Calculated properties

NaMgAlO3 [C2/m] was studied in r2SCAN, where its volumetric mass density equals 3.63 g/cm3, its signed distance to the hull of all other phases (positive above) equals 52 meV atom⁻¹ and its cohesive energy (E_coh) equals 5.30 eV per atom.

LaYCl6 [P-3] was studied in r2SCAN, where its enthalpy of formation equals -2.69 eV per atom.

Within r2SCAN+U, AgNiCoF6 [P42/m] is found to have a calculated band gap of 0.80 eV.

CoU2O6 [C2/c] was studied in r2SCAN+U, where its enthalpy of formation equals -3.07 eV per atom.

Within r2SCAN+rVV10, Ag3ScCl6 [R-3] is found to have a V/N of 23.1 Å³ per atom.

Within r2SCAN, GaV5Sb2 [I4/mcm, #140] is found to have a V/N of 16.3 Å³ per atom.

NbBeF6 [C2/m, #12] was studied in r2SCAN+rVV10 (remark: the magnetic order is undecided), where its net magnetization equals 0.00 Bohr magnetons per atom.

Within PBE, RhPS [Pca21, #29] is found to have a calculated band gap of 1.36 eV.

Within r2SCAN, OsZrH3 [Cmcm, #63] is found to have a volumetric mass density of 10.51 g/cm3, a signed distance to the hull of all other phases (positive above) of -2 meV atom⁻¹, a cohesive energy (E_coh) of 4.55 eV per atom and a density of states at the Fermi level of 0.19 per eV per atom.

Within r2SCAN, Pt3Co4Nb [P-4m2, #115] is found to have a largest local moment of 2.13 Bohr magnetons, a magnetization of 0.73 T, a magnitude of the spin polarisation of the Fermi-level density of states of 65 % and an energy advantage of parallel spin alignment over the best alternative arrangement of 22.7 meV per magnetic atom.

Ba4FeO5 [Pmmm] was studied in r2SCAN+U+rVV10, where its V/N equals 18.9 Å³ per atom.

Within PBE, SnHgNa2S4 [Pmn21, #31] is found to have a volumetric mass density of 3.65 g/cm3 and a cohesive energy (E_coh) of 2.89 eV per atom.

NbK3S4 [I-43m, #217] was studied in r2SCAN, where its V/N equals 29.2 Å³ per atom.

Within r2SCAN, In2AgLiTe4 [P2221, #17] is found to have a V/N of 33.7 Å³ per atom.

Within r2SCAN+rVV10, TlSe-type InGaTe2 [I4/mcm] is found to have a mass of tellurium liberated in step 1 relative to initial sample mass of 29.0 %.

Within r2SCAN+rVV10, Rb2ReBr6 [P-3m1] is found to have an enthalpy of formation of -1.19 eV per atom.

spinel iron orthogermanate (double counting: following, kelvin: 600) was studied in PBEsol+DMFT at 600 K, paramagnetic, where its PM-state E_gap (DMFT) equals 1.7 eV, its largest long-lived local moment along one axis in paramagnetic DMFT equals 3.9 Bohr magnetons and its maximum root-mean-square z component of the instantaneous local moment in DMFT equals 3.88 Bohr magnetons. As measured, Fe2GeO4 (spinel, Fd-3m) has an optical gap of 2.3 eV (single crystal, approximate, optical absorption edge).

AuMn2 [P6/mmm, #191] was studied in PBE, where its largest local moment equals 3.07 Bohr magnetons, its magnetization equals 0.00 T, its magnitude of the spin polarisation of the Fermi-level density of states equals 0.0 % and its energy advantage of parallel spin alignment over the best alternative arrangement equals -429 meV per magnetic atom. When AuMn2 (I4/mmm) is measured, the ordered moment is 4.56 μB (single crystal, for Mn, 295 K, single-crystal neutron diffraction).

PdCu2Cl4 [P1, #1] (no spin) was studied in HSEsol, where its calculated smallest direct gap equals 1.60 eV and its volumetric mass density equals 4.30 g/cm3.

Hf5Y2O13 [C2, #5] was studied in PBE, where its calculated smallest direct gap equals 4.14 eV.

Within r2SCAN+D3, PSF3 [Pnma] is found to have a V/N of 18.5 Å³ per atom.

TiBe2O4 [R-3, #148] was studied in r2SCAN, where its bulk modulus B equals 155 GPa.

Within r2SCAN, CsPF6 (cesium hexafluorophosphate) [P63/mmc, #194] is found to have a net magnetization of 0.00 Bohr magnetons per atom.

Within PET-OMat, IrCeSi [Pnma, #62] (temperature: 1200) is found to have a mean αL (300–1200 K) from uMLIP molecular dynamics of 22.9 ×10⁻⁶ K⁻¹.

vacancy-ordered double perovskite cesium zirconium bromide was studied in G0W0 with the Bethe-Salpeter equation (from r2SCAN), where its calculated optical energy gap from BSE on top of G0W0 equals 3.78 eV, its lowest G₀W₀-BSE excitation energy at Q = 0 equals 3.80 eV and its calculated Eb of the optical-gap exciton equals 1.37 eV. In experiments on Cs2ZrBr6 (Fm-3m), the optical gap is 3.76 eV (nanostructure, UV-visible absorption onset).

BeCu3I5 [P1, #1] was studied in r2SCAN+rVV10, where its V/N equals 28.7 Å³ per atom.

WK4O4Te [Cm, #8] was studied in HSE06, where its calculated smallest direct gap equals 3.04 eV.

Within r2SCAN+U, PdFeF6 [R-3, #148] is found to have an enthalpy of formation of -2.02 eV per atom.

CrSi2O6H [C2, #5] was studied in r2SCAN+U, where its calculated smallest direct gap equals 3.62 eV.

Ni7Mo [Fm-3m, #225] was studied in PBE, where its V/N equals 11.5 Å³ per atom.

Within r2SCAN+D3, SiH4 (monosilane) [P21/c, #14] is found to have an enthalpy of formation of 0.00 eV per atom.

Within r2SCAN+rVV10, V2Ni5O10 [C2/m, #12] is found to have a largest local moment of 1.58 Bohr magnetons, a magnetization of 0.00 T and an energy advantage of parallel spin alignment over the best alternative arrangement of -9 meV per magnetic atom.